crystal & space group & theory & V/N [Å3/atom] & lab value \\
\hline
Mn$_4$VN$_5$ & I$\bar{4}$, no. 82 & r2SCAN & 11.2 & - \\
Li$_2$Ca$_2$MgSn$_2$Te$_6$ & R3m, no. 160 & r2SCAN+rVV10 & 30.3 & - \\
BaZrN$_2$ & P4/nmm, no. 129 & r2SCAN & 18.3 & - \\
Ce$_8$BiTh$_3$O$_{24}$ & P2/m, no. 10 & r2SCAN & 13.8 & - \\
CsRu$_2$Si$_2$ & I4/mmm, no. 139 & r2SCAN & 25.1 & - \\
Sr$_3$CrO$_5$ & P4/ncc, no. 130 & r2SCAN+U & 15.3 & - \\
NaRh$_5$P$_3$ & Cmcm, no. 63 & r2SCAN & 15.6 & - \\
YbHf$_6$O$_{10}$N$_2$ & P1, no. 1 & r2SCANh & 12.2 & - \\
AuIn$_{31}$P$_{31}$I & R3m, no. 160 & r2SCAN+rVV10 & 25.7 & - \\
Ni3Pt7B & Cmcm & r2SCAN & 13.6 & - \\
rutile germanium dioxide & P4$_2$/mnm, no. 136 & r2SCAN & 9.3 & volume = 9.23 Å³/atom (diffraction) \\
Li$_4$Sc$_3$Zr$_7$Ir$_8$Cu$_3$Sn$_6$Sb$_4$ & Pm, no. 6 & r2SCAN & 18.5 & - \\
NaSnP & Pnma, no. 62 & r2SCAN+rVV10 & 24.8 & - \\
Pb3W2Te7 & P1 & r2SCAN+rVV10 & 30.7 & - \\
CuAlSi$_2$P$_4$ & I$\bar{4}$, no. 82 & HSE06+D3 & 17.9 & - \\
Ti2WO7 & C2/m & r2SCAN & 12.6 & - \\